The (116) facet of Be$_3$Ir$_4$Si (space group I4/mmm, tetragonal) was studied in r2SCAN, where its work function equals 5.00 eV.

Within r2SCAN+rVV10, Fm-3m Al(110) on Pnma LaFeO3(100) (remark: this method failed a lab check: work of separation) is found to have an ideal work of separation of 1.89 J m⁻².

Fm$\bar{3}$m Co$_2$MnSi(110) on top of Pnma SrSnO$_3$(001) was studied in r2SCAN+rVV10, where its shortest distance across the interface equals 1.75 Å and its interface dipole Δ equals 0.892 eV.

Within r2SCAN, the (211) facet of IrRuEr$_2$ (space group P4/mmm, tetragonal) is found to have a work function of 3.23 eV.

Within r2SCAN+rVV10, Fm$\bar{3}$m Ir(110) on top of P4/mmm NbIr(110) is found to have an ideal work of separation of 6.19 J m⁻², a shortest distance across the interface of 2.47 Å and a contact potential difference V$_{CPD}$ of 0.466 eV.

Hf$_3$PdO$_8$ (space group P2, monoclinic) was studied in PBEsol, where its shear modulus equals 67 GPa and its Young modulus equals 180 GPa.

HfO2 (space group P42/nmc) was studied in r2SCAN, where its V/N equals 11.1 Å³ per atom. In experiments on HfO2 (P21/c), the volume is 11.53 Å³/atom (diffraction).

Ia-3 Gd2O3(110) on I-42d CuAlS2(110) was studied in r2SCAN+rVV10 with HSE06 band edges (remark: 4f levels left out), where its hole barrier from Gd$_2$O$_3$ into CuAlS$_2$ equals -2.62 eV and its electron barrier from CuAlS$_2$ into Gd$_2$O$_3$ equals -0.365 eV.